Computed values

DFT-PBE gives perovskite-type GdRh3B (under uniaxial strain of -2.4% in the [001] direction) a magnetic moment per atom of 1.4 μB/atom. As measured, unstrained GdRh3B (cubic perovskite, Pm-3m) has a saturation moment per atom of 1.374 μB (ceramic, 2 K, isothermal magnetisation).